Calculated properties

Within PBEsol, the (11-20) surface plane of CSi2 (space group P3m1, No. 156) (9.6 Å thin film) is found to have a density of states N(E) averaged over approximately EF ± 0.2 eV of 0.227 states/eV per atom.

An Ag-for-Ni substitution in CoNiSi4 (space group P4/mmm, No. 123) (1 in every 4 substituted) was studied in PBE, where its energy of substitution equals 3.29 eV.

Within mBJ, a neutral vacant Ge site in ZnGeP2 (space group P-4m2, No. 115) (periodic cell with 32 atoms) is found to have a theoretical max. energy gap near EF of 0.599 eV and a theoretical energy separation between the highest filled and lowest empty states of 0.000 eV. When undoped ZnGeP2 (I-42d) is measured, the band gap is 2.0 eV (single crystal, absorption edge and electroreflectance).

The (010) surface plane of IrPt (space group Pmmn, No. 59) (9.6 Å thin film) was studied in r2SCAN (remark: doubtful: it includes the strain energy of another functional's geometry), where its surface formation energy equals 2.62 J/m².